DFT results

A two-dimensional crystal of BiSbSe3 (+2.4% in-plane biaxial strain) was studied in PBEsol, where its VBM depth below vacuum equals 5.76 eV.

TlGaTeSe in Ama2 was studied in r²SCAN, where its hole effective mass (harmonic mean over directions) equals 0.446 mₑ.

ordered Sb2S1.5Se1.5 in P2_1/m was studied in r2SCAN+D3(BJ), where its calculated band gap equals 1.00 eV. In the lab, Sb2S1.5Se1.5 (alloy, Pnma) shows a band gap of 1.33 eV (nanostructure, optical absorption).

TiSi2C3 in P3m1 (under biaxial strain of -1.5% in the (0001) plane) was studied in LDA (remark: doubtful), where its hole effective mass (harmonic mean over directions) equals 0.730 mₑ.

Li3LaBi2 in P-3m1 (-2% biaxial strain in the (0001) plane) was studied in PBEsol (remark: without LO-TO splitting), where its highest optical phonon frequency at Γ equals 383 1/cm.

Within PBEsol, Ti4W3IrSi8 in Pm (under uniaxial strain of +2% in the [010] direction) is found to have an electronic DOS in a window of about ±0.4 eV centered on the Fermi energy of 0.605 states/eV per atom, a ΔE vs. the undeformed cell of 2.599 meV atom⁻¹ and a σ (uniaxial, tension positive) of 3.286 GPa.

Sr2PbZrO6 in Fm-3m (at 7.5 gigapascals) was studied in HSE06@PBE, where its calculated minimum vertical band gap equals 5.029 eV.

Within r²SCAN, Ba2BiTaO6 in P4/mmm (at 7.5 GPa) is found to have a relative change in volume ΔV/V0 of -5.031 %.

SrPBr in I4mm was studied in MACE-MPA-0 (machine-learned potential), where its volume equals 31.4 Å³ per atom.

Within CHGNet 0.3.0 (machine-learned potential), La3FeAl2O9 in P4/mmm (under uniaxial strain of -1.5% in the [001] direction) is found to have a ΔE vs. the undeformed cell of 1.620 meV atom⁻¹ and a σ (uniaxial, tension positive) of -3.142 GPa.

Within MACE-MPA-0 (machine-learned potential), Hf2N2O in C2/m is found to have an energy relative to the C2/c phase of 19.82 meV atom⁻¹.

Within PBEsol, Li in Im-3m (initial space group I-43d) is found to have an electronic DOS in a window of about ±0.4 eV centered on the Fermi energy of 0.477 states/eV per atom and a total energy with respect to the face-centered cubic phase of 6.43 meV atom⁻¹.

AlNbO4 in P-4m2 (at 5 gigapascals) was studied in GLLB-SC (remark: doubtful), where its conduction-band effective mass equals 1.03 mₑ.

Mg2PCl in R3m was studied in vdW-DF-cx, where its elastic tensor component C33 equals 28.54 GPa, its elastic tensor component C44 equals 8.65 GPa and its Poisson's ratio (Voigt–Reuss–Hill average) equals 0.353.

Mg3N2O8 in P2_1/c (under uniaxial strain of -1% in the [001] direction) was studied in PBE0@PBE, where its calculated minimum vertical band gap equals 8.006 eV.

Within PBE+D3, ZnSiN2 in P2_1/c (remark: doubtful: it includes the strain energy of another functional's geometry) is found to have an energy relative to the Pna21 phase of 94.01 meV atom⁻¹.

CoNi3Cu2Sn2 in Pm (+2.4% biaxial strain in the (010) plane) was studied in PBE, where its electronic DOS in a window of about ±0.2 eV centered on the Fermi energy equals 0.754 states/eV per atom, its spin polarization near the Fermi level equals -23.21 % and its largest on-site spin moment equals 0.703 μ_B.

Within r²SCAN, Al4PAs2Sb in Pmm2 is found to have a heat of formation of -0.53 eV atom⁻¹.

Ge2Si3 in R-3m was studied in optB88-vdW, where its calculated band gap equals 0.64 eV.

Within r²SCAN, ordered Sn0.25Ge0.75 in R3m (shear strain of +1.5% between the [0001] and [1-100] directions) is found to have an electronic DOS in a window of about ±0.2 eV centered on the Fermi energy of 0.036 states/eV per atom, a ΔE vs. the undeformed cell of 0.688 meV atom⁻¹ and a τ of 0.563 GPa.

moschelite (HgI) (under uniaxial strain of +1.5% in the [100] direction) was studied in BLYP+D3(BJ), where its ΔE vs. the undeformed cell equals 0.383 meV atom⁻¹ and its σ (uniaxial, tension positive) equals 0.265 GPa.

Within PBEsol, CuAl2-type FeSn2 (nonmagnetic calculation) is found to have a length of lattice vector a of 6.299 Å, a c of 5.376 Å, a theoretical density of 9.134 g/cc and an average nearest-neighbour interatomic distance of 2.700 Å. In experiments on FeSn2 (tI12, I4/mcm), a = 6.53 Å.

Within r²SCAN, H2HgGeO4 in Pmc21 (on the lattice of H2HgSiO4) (remark: doubtful: a control may not isolate what it is meant to, or may not be quite as described) is found to have a calculated band gap of 0.97 eV.

Within PET-OMAD-S (machine-learned potential), ordered Ta0.5Nb0.5C in Imm2 is found to have a bulk modulus B of 264 GPa.

α-Sc was studied in PBE, where its bulk modulus B equals 54 GPa. Experimentally, it has a bulk modulus of 56.9 GPa.

Within PBEsol, Sr2ZnMoO6 in Fm-3m (+2.25% biaxial strain in the (110) plane, other dimensions held) is found to have a calculated minimum vertical band gap of 2.283 eV.

Sc8AlBN10 in R-3m was studied in HSE06, where its calculated band gap equals 0.91 eV.

Within r²SCAN, K6ZnSe4 in P63mc (at 0.5 GPa) is found to have a volume of 31.6 Å³ per atom.

InAlN2 in P3m1 (+3% uniaxial strain along [0001]) was studied in PBE0@PBE, where its calculated band gap equals 2.12 eV. As measured, Al0.5In0.5N (alloy, wurtzite, P63mc) has an optical gap of 2.56 eV (film, sputtered on sapphire, degenerate n-type 10^20-10^21 cm-3, Burstein-Moss shifted).

Within PBE, Li4Mg2PbSn in R-3m (-3% uniaxial strain along [0001]) is found to have a volume of 18.7 Å³ per atom.

MgNi2O3 in P-3m1 was studied in WC, where its volume equals 9.2 Å³ per atom.

HfTi2N3 in P-3m1 (under uniaxial strain of -1.5% in the [0001] direction) was studied in PBEsol, where its length of lattice vector a equals 3.072 Å, its c equals 7.311 Å, its theoretical density equals 8.787 g/cc, its average nearest-neighbour interatomic distance equals 2.139 Å, its minimum distance from N to its nearest neighbors equals 2.112 Å and its maximum first-shell N–neighbour separation r_max equals 2.193 Å.